| compound | symmetry | system | experimental value | method | remark | result |
|---|---|---|---|---|---|---|
| MnPTe₃ | - | freestanding sheet, -1.5% biaxial strain in its plane | - | LDA | - | average distance from each atom to its closest neighbor 2.468 angstrom; z_max − z_min of the atomic positions 3.138 angstrom; smallest first-neighbour distance of manganese 2.555 angstrom; longest Mn–neighbour distance in the first coordination sphere 2.555 angstrom |
| GaAl2 | I4/mmm | +1.6% uniaxial strain along [100], other dimensions held | - | PBEsol | doubtful: the k-mesh, or the interpolation on it, may be too coarse | average distance from each atom to its closest neighbor 2.842 angstrom; smallest first-neighbour distance of gallium 2.858 angstrom; longest Ga–neighbour distance in the first coordination sphere 2.972 angstrom |
| In₂GaAlO₆ | P6̄m2 | - | - | LDA | - | atomic volume 11 Å3/atom |
| InAlO₃ | R32 | - | - | HSE06@PBE | - | calculated E_g 4.2 eV |
| Ca₄PSbO | I4mm | +0.8% biaxial strain in the (001) plane | - | PBEsol | - | length of lattice vector a 4.563 angstrom; lattice constant c 15.79 angstrom; ρ_calc 3.324 g cm⁻³; average distance from each atom to its closest neighbor 2.572 angstrom; smallest first-neighbour distance of phosphorus 2.866 angstrom; longest P–neighbour distance in the first coordination sphere 3.264 angstrom |
| orthorhombic PtSi | - | - | a = 5.577, b = 3.587, c = 5.916 Å (diffraction, on the paper's own axes), density = 12.4 g/cm³ (orthorhombic, 298 K) | r2SCAN | - | length of lattice vector a 5.621 angstrom; cell parameter along the b axis 3.613 angstrom; lattice constant c 5.946 angstrom; ρ_calc 12.28 g cm⁻³; average distance from each atom to its closest neighbor 2.418 angstrom; smallest first-neighbour distance of platinum 2.418 angstrom |
| Ga₃AlN₄ | P3m1 | -0.75% uniaxial strain along [0001] | Al0.25Ga0.75N (alloy): optical gap = 4.2 eV (film, nanostructure, 10 K, approximate absorption edge, waveguide layer in GaN quantum dot heterostructure, photoluminescence excitation) | revTPSS | - | calculated E_g 2.1 eV |
| In₈Se₅S₃ | Pm | - | - | PBE+D3(BJ) | - | length of lattice vector a 6.880 angstrom; cell parameter along the b axis 3.975 angstrom; lattice constant c 16.62 angstrom; ρ_calc 5.150 g cm⁻³; average distance from each atom to its closest neighbor 2.592 angstrom; lattice angle β of the conventional cell 90.28 deg |
| WSe₂ | - | freestanding sheet, +1% biaxial strain in its plane | - | PBEsol | - | electron affinity 3.6 eV |
| Co₄HfZrSi₄ | C2/m | -1% uniaxial strain along [100] | - | SevenNet-0 (machine-learned potential) | - | atomic volume 13 Å3/atom |
| ZrTiSi₄ | Amm2 | - | - | AM05 | doubtful: it includes the strain energy of another functional's geometry | ΔH_f -0.7 eV per atom |
| Sr2TiPbO6 | Amm2 | - | - | PBE | - | static dielectric constant 48 |
| ZrTaTi6Si8 | Pmm2 | - | - | r2SCAN | - | ΔH_f -0.5 eV per atom |
| Zn₅Se₃Te₂ | Imm2 | - | - | PBE+D3(BJ) | - | average electron effective mass 0.09 m_0 |
| Zr₂Mo₂C₃Si | P6₃mc | +1.5% uniaxial strain along [1-100] | - | r2SCAN | - | atomic volume 13 Å3/atom |
| CrAlC | R-3m | - | - | vdW-DF-cx | - | ΔH_f 0.5 eV per atom |
| ReSeTe | - | freestanding sheet | - | PBE | - | electronic density of states near the Fermi level (within about 0.2 eV) 0.824 states/eV per atom |
| Sr₂TiTaO₆ | P4/mmm | +1.5% uniaxial strain along [100] | - | PBE | - | lattice constant c 8.009 angstrom; ρ_calc 6.367 g cm⁻³; average distance from each atom to its closest neighbor 2.150 angstrom; smallest first-neighbour distance of strontium 2.719 angstrom; longest Sr–neighbour distance in the first coordination sphere 2.969 angstrom; mean strain normal to the load axis -0.306 % |
| WAs₂ | I4/mmm | - | - | LDA | doubtful: it includes the strain energy of another functional's geometry | ΔH_f 0.2 eV per atom |
| MoP₂ | C2/m | -1% uniaxial strain along [010] | MoP2 (C2/m): c = 7.472 Å (X-ray diffraction, on the paper's own axes) | PBEsol | - | length of lattice vector a 8.451 angstrom; cell parameter along the b axis 3.096 angstrom; lattice constant c 7.467 angstrom; ρ_calc 6.148 g cm⁻³; average distance from each atom to its closest neighbor 2.378 angstrom; smallest first-neighbour distance of phosphorus 2.195 angstrom |
| wurtzite CdS | - | - | band gap = 2.42 eV (bulk) | PBEsol+U | - | calculated E_g (direct) 1.083 eV |
| AgCrVO₄ | Cmcm | - | - | r2SCAN | - | net spin moment 0.6 μB/atom |
| BiBr₃ | C2/m | - | - | HSE06@PBE | - | calculated E_g 3.4 eV |
| Pb₂CaI₆ | P3m1 | - | - | SevenNet-l3i5+D3(BJ) (machine-learned potential) | - | bulk elastic modulus 13 GPa |
| AuCuMn2Sb2 | Cm | -0.5% uniaxial strain along [001] | - | MACE-MPA-0 (machine-learned potential) | - | atomic volume 21 Å3/atom |
| CdZn₃Se₃Te | Pmm2 | - | - | Stillinger-Weber (force field) | - | atomic volume 25 Å3/atom |
| Mg₃Zn₅Te₈ | Pmm2 | Pmm2 order with 54% unlike pairs | - | PET-MAD-S 1.6 (machine-learned potential) | - | ΔH_f -0.8 eV per atom |
| CdCuGeSiO₆ | R3 | - | - | PBEsol | - | atomic volume 10 Å3/atom |
| wurtzite SnC | P6₃mc | - | - | PET-MAD-S 1.6 (machine-learned potential) | - | ΔH_f 0.7 eV per atom |
| InAlSb₂ | R3m | -0.75% biaxial strain in the (0001) plane | - | PBE | - | calculated E_g (direct) 0.473 eV |
| VOCl | Pmmn | -0.8% biaxial strain in the (001) plane | unstrained VOCl (Pmmn): volume = 16.44 Å³/atom (diffraction) | r2SCAN+D3(BJ) | - | atomic volume 16 Å3/atom |
| Ag₃SnP₇ | P2₁/m | - | volume = 19.82 Å³/atom (diffraction) | PET-OMat-S (machine-learned potential) | - | atomic volume 21 Å3/atom |